* rock-salt SrTe (Fm-3m): revPBE atomic volume 38.9 A^3/atom
* diamond-cubic Ge (Fd-3m), at 6 GPa: MS2 atomic volume 21.3 A^3/atom; vs expt.: Ge (Fd-3m) at ambient pressure: volume = 22.64 Å³/atom (298 K, diffraction)
* D022 TaAl3 (I4/mmm): PET-OMAD-S (machine-learned potential) atomic volume 15.6 A^3/atom; vs expt.: volume = 15.75 Å³/atom (293 K, diffraction)
* ordered Sn0.625Si0.375 (P-43m): PBEsol atomic volume 28.8 A^3/atom
* zinc-blende ZnS (F-43m): PBEsol atomic volume 19.2 A^3/atom; vs expt.: volume = 19.78 Å³/atom (diffraction)
* copper(I) oxide (Pn-3m), +1% uniaxial strain along [001]: PBE+D3(BJ) atomic volume 13.1 A^3/atom; vs expt.: unstrained Cu2O (Pn-3m): volume = 12.97 Å³/atom (diffraction)
* bcc lithium metal, +1.6% biaxial strain in the (001) plane: LDA atomic volume 18.8 A^3/atom; vs expt.: unstrained Li (Im-3m): volume = 21.61 Å³/atom (293 K, diffraction)
* ordered Sc0.5In0.5N (P4/mmm), -1% biaxial strain in the (001) plane: PET-OMat-S (machine-learned potential) atomic volume 12.2 A^3/atom
* ScAl2N3 (I-4m2), -1% uniaxial strain along [110]: PBEsol atomic volume 11.6 A^3/atom
* Ga3P2N (I-4m2): PBEsol+D3 atomic volume 16.9 A^3/atom
* Mg4Ag4Bi3Sb (P-43m): PBEsol atomic volume 23.9 A^3/atom
* zinc-blende SiGe (F-43m): r2SCAN atomic volume 21.3 A^3/atom
* AlB2-type tantalum diboride, -3% biaxial strain in the (11-20) plane: PET-MAD-S 1.6 (machine-learned potential) atomic volume 8.7 A^3/atom; vs expt.: unstrained TaB2 (P6/mmm): volume = 8.93 Å³/atom (diffraction)
* cubic zinc selenide, -2.4% uniaxial strain along [001]: r2SCAN atomic volume 22.6 A^3/atom; vs expt.: unstrained ZnSe (F-43m): volume = 22.76 Å³/atom (diffraction)
* Mo2CGe (P-6m2): r2SCAN atomic volume 12.9 A^3/atom
* RuCu2Al (Fm-3m): PW91 atomic volume 13.1 A^3/atom